According to GGA-PBEsol, Mn3FeNi4 in P4/mmm has an a of 2.698 Å, a cell parameter along the c axis of 12.74 Å, a calculated density of 8.155 g/cc, an average nearest-neighbor distance ⟨dNN⟩ of 2.482 Å, a distance from nickel to the closest atom in its first coordination shell of 2.472 Å and a d_max from Ni to its first coordination shell of 2.698 Å.
According to GGA-PBEsol, Ru2MoSi6 in I4/mmm has a ΔHf of -0.4 eV per atom.
At the GGA-PBEsol level, MgZnSc4O8 in F-43m shows an orientationally averaged effective hole mass (harmonic average) of 1.067 m_e.
At the PBE+D3(BJ) level, In2Ga2Se3Te in Cm (+3% biaxial strain parallel to (100), zero out-of-plane strain) shows an average nearest-neighbor distance ⟨dNN⟩ of 2.585 Å, a distance from selenium to the closest atom in its first coordination shell of 2.501 Å and a d_max from Se to its first coordination shell of 2.723 Å.
According to r²SCAN+D4, Li2AgBi in F-43m (+0.5% strain applied along the [001] axis) has a density of electronic states g(E) within roughly 0.2 eV on either side of the Fermi level of 0.020 states/eV per atom.
At the LDA level, FeNi in R-3m (remark: doubtful: it includes the strain energy of another functional's geometry) shows a ΔHf of 0.0 eV per atom.
At the LDA level, an ultrathin sheet of In2SeS (remark: doubtful) shows an EA of 4.7 eV.
At the HSE level, a sheet of BAs shows a computed direct band gap of 1.174 eV.
According to LDA, InScSe2 in I4/mcm has an a of 7.676 Å, a cell parameter along the c axis of 6.785 Å, a calculated density of 5.278 g/cc and an average nearest-neighbor distance ⟨dNN⟩ of 2.745 Å.
At the r²SCAN level, InAlB2N4 in Pm (+2% biaxial strain in the (010) plane) shows an elastic strain energy of 11.14 meV atom⁻¹ and an average in-plane normal stress (+ tensile, − compressive) of 8.722 GPa.
At the GGA-PBEsol level, CoNiSi4 in P4/mmm (-3% biaxial strain in the (001) plane) shows a density of electronic states g(E) within roughly 0.2 eV on either side of the Fermi level of 0.180 states/eV per atom and an average in-plane normal stress (+ tensile, − compressive) of -6.904 GPa.
At the LDA level, 2H-CrSe2 ((0001) plane strained biaxially by -1%) shows a minimum optical phonon frequency ω_min at the Γ point (imaginary modes negative) of 27.27 cm⁻¹.
At the PET-OMAD-S (machine-learned potential) level, CoNiSi2 in Pmn21 ((100) plane strained biaxially by -1%) shows an average volume per atom of 12 Å³ per atom.
According to GGA-PBEsol, cassiterite (SnO2) (remark: doubtful) has a static k value of 12. In experiments on it, the static permittivity is 14 (cassiterite, natural mineral grains).
According to GGA-PBE, Mo2NbN3 in Immm has a calculated density of 8.711 g/cc, an average nearest-neighbor distance ⟨dNN⟩ of 2.159 Å, an a of 3.281 Å, a unit-cell parameter b of 4.340 Å, a cell parameter along the c axis of 8.750 Å and an average distance from the Mo site to its 6 nearest neighbors of 2.176 Å.
At the GGA-PBE level, GeSi2O6 in C222 (uniaxial [100] strain of +1.6%, laterally clamped) shows an axial stress under uniaxial loading (tensile positive) of 3.003 GPa.
At the GGA-PBE level, CuInC2O6 in R-3 ((0001) plane strained biaxially by +0.75%) shows an average volume per atom of 11 Å³ per atom.
At the GGA-PBE level, SbGa3N2AsP in Cm shows a ΔHf of 0.1 eV per atom.
According to PET-OMat-S (machine-learned potential), Hf4PtSi3 in Pm (+3% biaxial strain in the (001) plane) has an average volume per atom of 18 Å³ per atom.
According to vdW-DF-cx, tetragonal PbTiO3 in P4mm (remark: doubtful) has an electron effective mass m* of 1.05 m_e.
According to GGA-PBEsol, quartz-type GeO2 has a minimum optical phonon frequency ω_min at the Γ point (imaginary modes negative) of 118.4 cm⁻¹, a one-third of the trace of the high-frequency dielectric tensor of 3.176, a long-wavelength index of refraction (isotropic average) of 1.782 and a double refraction (ne − no) of 0.033. In experiments on it, the refractive index is 1.735 (quartz) and the size of the birefringence is 0.04 (hexagonal). In experiments on GeO2 (P42/mnm), the electronic permittivity is 4.4 (along c).
According to GGA-PBEsol, TiMoN2 in P63/mmc (pressure: 4 GPa) has an average volume per atom of 10 Å³ per atom.
According to LDA, MoReS2Se2 in P3m1 has an average volume per atom of 18 Å³ per atom.
According to LDA, HfZrSe4 in P-3m1 (+2% biaxial strain in the (0001) plane) has an elastic strain energy of 7.296 meV atom⁻¹ and an average in-plane normal stress (+ tensile, − compressive) of 2.584 GPa.